Calculated properties

Task: estimate the Boltzmann equation in r2SCAN result for BaGe₂As₂ (space group P4₂mc) (temperature: 300).
Answer: mean κ_lat at T = 300 K obtained by solving the phonon Boltzmann equation with r2SCAN force constants 1.48 W/(m K), r2SCAN BTE phonon thermal conductivity κph in the direction of poorest heat conduction at 300 K 1.46 W/(m K), ratio of κL in the most conductive direction to that in the least conductive at 300 K (Boltzmann transport, r²SCAN) 1.02, mean fractional phonon linewidth at T = 300 K from r²SCAN Boltzmann transport calculations 1.58 % and r2SCAN BTE coherent share of κ_lat at 300 K 8.97 %

Q: What does Boltzmann equation in the hybrid HSE06 give for Ca₂SnO₄ (calcium orthostannate) (space group Pbam)?
A: The off-diagonal share of the lattice thermal conductivity at 300 K in an HSE06 BTE calculation is 4.00 %, the ratio of κL along the most conductive direction to that along the least conductive at 300 K (Boltzmann transport, HSE06) is 1.99, the κL along the lowest-κ direction at 300 K (HSE06, BTE) is 7.97 W/(m K), the mode-averaged phonon linewidth normalized by frequency at 300 K with the HSE06 hybrid functional is 1.6 % and the HSE06 lattice thermal conductivity κ_lat at 300 K, averaged over x, y and z is 10.68 W/(m K).

Q: What does r²SCAN give for MgSnVO₃F₃ (space group Pmn2₁)?
A: The D_calc is 4.86 g/cc, the E_compound − E_competing phases is 27 meV/atom and the cohesive energy of the solid is 5.18 eV per atom.

Task: estimate the r2SCAN+rVV10 result for NaSbO₂ (sodium antimonite) (space group Cc).
Answer: B0 38 GPa

Task: estimate the Boltzmann equation in PET-MAD, on a structure that the potential relaxed and DFT didn't result for MgBeSe2 (space group I-42d) (temperature: 300).
Answer: average lattice thermal conductivity at 300 K from the Boltzmann transport equation with a machine-learned potential 20.28 W/(m K), maximum directional lattice thermal conductivity κ_lat at T = 300 K (BTE with MLIP force constants) 21.19 W/(m K), lowest directional lattice thermal conductivity at 300 K from the Boltzmann transport equation with a machine-learning interatomic potential 18.47 W/(m K), κph anisotropy ratio (max/min, 300 K, MLFF + BTE) 1.15, isotropic average of κl at 300 K in the absence of isotopic disorder (MLFF-based Boltzmann transport calculation) 22.41 W/(m K) and average phonon linewidth-to-frequency ratio at 300 K from the Boltzmann transport equation with a machine-learned interatomic potential 0.56 %

Task: estimate the r²SCAN result for Zr₃Ni₃Sb₄ (space group I-43d).
Answer: ε_inf 30.30, frequency of the lowest-lying optic mode at the zone centre 94 cm-1 and frequency of the highest optical mode at the Γ point (LO–TO splitting included) 273 cm-1

Q: What does r2SCAN+rVV10 give for BiIrSe2 (space group R-3m)?
A: The ħω_p,a is 5.08 eV, the b-axis plasma frequency is 5.08 eV, the ωp (E ∥ c) is 1.03 eV and the largest principal plasma frequency is 5.08 eV.

Q: What does r2SCAN+U+rVV10 give for MoF₄ (molybdenum tetrafluoride) (space group I4/mmm)?
A: The E_f is -2.66 eV per atom.

Task: estimate the r²SCAN result for Rb₅AlO₄ (space group Pbca).
Answer: D_calc 3.89 g/cc, E_compound − E_competing phases 7 meV/atom and cohesive energy of the solid 3.66 eV per atom

Q: What does PBEsol give for Li₂GaNb₃O₁₀ (space group I-4m2)?
A: The total magnetic moment per atom is 0.00 Bohr magnetons per atom.

Q: What does HSE06 give for SnSbTe (space group P3m1) (remark: without spin-orbit coupling)?
A: The computed Eg is 0.13 eV.

Task: estimate the r²SCAN result for NOF₃ (nitrogen oxide trifluoride) (space group Pa-3).
Answer: E_f -0.56 eV per atom

Q: What does r2SCAN+rVV10, harmonic give for BNSe (space group P2₁)?
A: The r2SCAN frequency of the lowest optical mode at Γ (negative values denote imaginary frequencies) is 7 cm-1, the largest vibrational wavenumber at the Brillouin-zone centre (r2SCAN, LO shift omitted) is 1374 cm-1, the min. cell-doubling phonon freq. (r2SCAN, imaginary as negative) is 3 cm-1, the r2SCAN imaginary soft-mode frequency (most negative value, 0 if none) is 0 cm-1, the highest lattice vibrational frequency from the r2SCAN meta-GGA is 1546 cm-1 and the average phonon frequency (r2SCAN) is 603 cm-1.

Q: What does isotropic Eliashberg theory in r2SCAN give for Hf2Zr3Ga3 (space group P63/mcm)?
A: The Tc obtained from the isotropic Eliashberg equations with the r²SCAN functional is 4.1 K.

Q: What does HSE06+D3 give for BF₃ (trifluoroborane) (space group P-1)?
A: The computed Eg is 10.61 eV.

Q: What does HSE06 give for Cu9Cd3SnSb3S13 (space group R3)?
A: The cell volume per atom is 20.9 Å³ per atom.

Task: estimate the Boltzmann equation in the hybrid HSE06 result for Co₄Al₂O₉ (space group P-3c1) (temperature: 300).
Answer: average lattice thermal conductivity at 300 K from the Boltzmann transport equation (HSE06) 55.84 W/(m K), lowest principal lattice thermal conductivity κ_lat at T = 300 K with the HSE06 hybrid functional 54.8 W/(m K), ratio of κL along the most conductive direction to that along the least conductive at 300 K (Boltzmann transport, HSE06) 1.05, mode-averaged relative phonon linewidth ⟨Γ/ω⟩ (HSE06 + BTE, 300 K) 0.36 % and off-diagonal share of the lattice thermal conductivity at 300 K in an HSE06 BTE calculation 0.80 %

Task: estimate the an optimally tuned hybrid (PBE-based) result for AlN (aluminum nitride) (space group P6₁22).
Answer: computed Eg,dir − Eg,fund (OT hybrid functional) 0.00 eV, tuned short-range exact-exchange mixing parameter 27.4 % and spread of the Wannier function used for tuning 1.41 Å²

Task: estimate the r²SCAN result for Cs₂RbGaOS₂ (space group P2₁/c).
Answer: E_f -1.50 eV per atom

Q: What does HSE06 give for YOF (space group C2/c)?
A: The computed minimum direct energy gap is 6.76 eV.
Measurements on YOF (R-3m) find a band gap of 7.2 eV (powder).

Task: estimate the vdW-DF3-opt2 result for Li₄Bi₂O (space group I4/mmm).
Answer: cell volume per atom 17.3 Å³ per atom

Task: estimate the r²SCAN result for CuMg2AlS4 (space group Pmn21).
Answer: dh 0.4 pC/N, minimum principal piezoelectric strain coefficient for a field along the polar axis -3.6 pC/N, largest shear component of the piezoelectric tensor dij 9.4 pC/N, maximum thickness-shear electromechanical coupling coefficient k² 3.8 % and clamped piezoelectric film sensing FoM 6.2 GV/m

Q: What does r²SCAN give for RaLa₄Si₃O₁₃ (space group P6₃)?
A: The G is 51 GPa and the Young's modulus is 133 GPa.

Task: estimate the r²SCAN result for the (3-2-12) surface plane of Na₃Zr₄Se₇ (space group R3).
Answer: γ_surf 0.36 J/m²

Q: What does r²SCAN give for Li₃MgB₆C₆ (space group P-31m)?
A: The B0 is 150 GPa.

Q: What does r2SCAN+rVV10 give for Cs₆TaVTe₈ (space group Pmn2₁) (temperature: 300)?
A: The largest principal value of the r2SCAN BTE lattice thermal conductivity tensor at 300 K is 0.19 W/(m K), the isotope-pure κph at T = 300 K, averaged over directions (BTE, r2SCAN) is 0.18 W/(m K), the four-phonon contribution to the total scattering rate of heat-carrying phonons at 300 K (BTE, r2SCAN) is 23.2 %, the phonon mean free path at 50% cumulative lattice thermal conductivity at 300 K (BTE, r2SCAN) is 3.3 nm, the κph,a (300 K, r2SCAN BTE) is 0.19 W/(m K) and the lattice contribution to the thermal conductivity along b at 300 K (Boltzmann transport, r2SCAN meta-GGA) is 0.16 W/(m K).

Task: estimate the HSE06 result for Ge₇Se (space group P2/m).
Answer: cell volume per atom 24.5 Å³ per atom

Task: estimate the HSE06 result for MgSb₂Se₄ (space group Pnma).
Answer: computed minimum direct energy gap 1.45 eV and computed energy gap including spin-orbit interaction 1.39 eV

Task: estimate the DD-r2SCANH with spin-orbit coupling result for WMoS₄ (space group P-6m2).
Answer: computed Eg 1.35 eV
Measurements on WMoS4 (alloy, P63/mmc) find a band gap of 1.4 eV (photoluminescence at ambient conditions).

Q: What does r²SCAN give for TiWC2 (space group P63/mmc)?
A: The E_f is -0.60 eV per atom.

Q: What does r²SCAN give for W₃Re₄Ir (space group P-6m2)?
A: The total magnetic moment per atom is 0.00 Bohr magnetons per atom.

Q: What does r2SCAN+rVV10 give for LiZr₂Rh₂CuSn₂ (space group R3m) (temperature: 300)?
A: The largest principal value of the r2SCAN BTE lattice thermal conductivity tensor at 300 K is 1.91 W/(m K), the isotope-pure κph at T = 300 K, averaged over directions (BTE, r2SCAN) is 1.85 W/(m K), the four-phonon contribution to the total scattering rate of heat-carrying phonons at 300 K (BTE, r2SCAN) is 22.6 %, the phonon mean free path at 50% cumulative lattice thermal conductivity at 300 K (BTE, r2SCAN) is 10.2 nm, the κph,a (300 K, r2SCAN BTE) is 1.80 W/(m K) and the lattice contribution to the thermal conductivity along b at 300 K (Boltzmann transport, r2SCAN meta-GGA) is 1.80 W/(m K).